formula & space group & system & measured & method & remark & result \\
\hline
AgTaS3 & R3c & - & - & PBEsol & - & E$_{form}$ -0.59 eV per atom \\
Zr$_2$WTiO$_8$ & Pm, monoclinic & - & - & PBEsol & doubtful & E$_{form}$ -2.94 eV per atom \\
La$_3$YO$_6$ & Pm, monoclinic & -1.5% biaxial strain in (001), no Poisson relaxation & - & BLYP & doubtful & electron band mass 1.67 m_0 \\
Na$_2$KInF$_6$ & Fm$\bar{3}$m, cubic & - & - & r²SCAN & - & cell volume per atom 18.2 Å³ per atom \\
ReMo$_{3}$S$_{8}$ & Pmm2, orthorhombic & -4.5% biaxial strain parallel to (010) & - & PBE+D3(BJ) & - & cell length a 2.991 angstrom; unit-cell parameter b 12.28 angstrom; unit-cell parameter c 5.203 angstrom; density ρ 6.351 g/cc; average nearest-neighbour interatomic distance 2.376 angstrom; min. Mo–1NN distance 2.372 angstrom \\
nickel digermanide (NiGe$_2$) & P$\bar{3}$m1, trigonal & - & - & MACE-MPA-0 (machine-learned potential) & - & E$_{form}$ 0.02 eV per atom \\
AgScO$_2$ & P4/mmm, tetragonal & - & AgScO2 (R-3m): optical gap = 3.8 eV (powder, diffuse reflectance) & LDA & - & calculated band gap E$_g$ 0.00 eV \\
RbNiP$_3$O$_9$ & R3, rhombohedral & - & - & PBE & - & magnetic moment per atom 0.14 μ_B/atom \\